First-principles data

- Cs5Co2O6(O3) [P1]: r2SCAN+U (remark: the magnetic order is undecided) largest atomic moment 2.88 μB, magnetisation 0.03 T, lead of parallel spins over the best other order -22 meV per magnetic atom
- CoO₂ [#122]: r2SCAN+U+rVV10 largest atomic moment 2.79 μB, magnetisation 0.00 T, lead of parallel spins over the best other order -597.1 meV per magnetic atom
- BaSrRu₂O₆ [#123]: DFT (r2SCAN) largest atomic moment 1.16 μB, magnetisation 0.39 T, size of the spin polarisation at Fermi level 64 %, lead of parallel spins over the best other order 11 meV per magnetic atom
- EuAl₂Si₂ [#164]: DFT (r2SCAN) (remark: the magnetic order is undecided) largest atomic moment 6.76 μB, magnetisation 0.75 T, size of the spin polarisation at Fermi level 71 %, lead of parallel spins over the best other order 2 meV per magnetic atom; vs expt.: saturation moment per atom = 1.4 μB (single crystal, in a saturating field, 2 K, SQUID magnetisation)
- KCuMn₃Se₄ [#67]: DFT (r2SCAN) largest atomic moment 4.07 μB, magnetisation 0.00 T, lead of parallel spins over the best other order -350.2 meV per magnetic atom
- Cs2TlCrF6 [Fm-3m]: r2SCAN+U (remark: the magnetic order is undecided) largest atomic moment 2.42 μB, magnetisation 0.18 T, lead of parallel spins over the best other order -0.3 meV per magnetic atom
- CsCoFeF₇ [#85]: r2SCAN+rVV10 largest atomic moment 3.95 μB, magnetisation 0.00 T, lead of parallel spins over the best other order -127 meV per magnetic atom
- CeIrCd2 [Cmcm]: DFT (r2SCAN) largest atomic moment 0.54 μB, magnetisation 0.00 T, size of the spin polarisation at Fermi level 0.0 %, lead of parallel spins over the best other order -4 meV per magnetic atom
- La₂V₂O₃Te₂ [#139]: DFT (r2SCAN) largest atomic moment 1.96 μB, magnetisation 0.00 T, lead of parallel spins over the best other order -332 meV per magnetic atom
- Fe₃TiO₆ [#146]: DFT (r2SCAN) largest atomic moment 3.71 μB, magnetisation 0.46 T, lead of parallel spins over the best other order -144 meV per magnetic atom
- Cr₄F₁₁ [#15]: DFT (r2SCAN) largest atomic moment 2.75 μB, magnetisation 0.00 T, lead of parallel spins over the best other order -95 meV per magnetic atom
- Y6Co6Ni16Al [Fm-3m]: DFT (r2SCAN) largest atomic moment 1.85 μB, magnetisation 0.38 T, size of the spin polarisation at Fermi level 31 %, lead of parallel spins over the best other order 33 meV per magnetic atom
- CeCuSe2 [P21/c]: DFT (r2SCAN) largest atomic moment 1.00 μB, magnetisation 0.13 T, lead of parallel spins over the best other order 0.0 meV per magnetic atom
- Cr₂VO₆ [#136]: r2SCAN+U largest atomic moment 2.09 μB, magnetisation 0.67 T, size of the spin polarisation at Fermi level 100 %
- CaMoO3 [Pnma]: r2SCAN+U largest atomic moment 1.05 μB, magnetisation 0.00 T, lead of parallel spins over the best other order -39 meV per magnetic atom
- CuBrCl [#36]: r2SCAN+D4 largest atomic moment 0.52 μB, magnetisation 0.00 T, lead of parallel spins over the best other order -19 meV per magnetic atom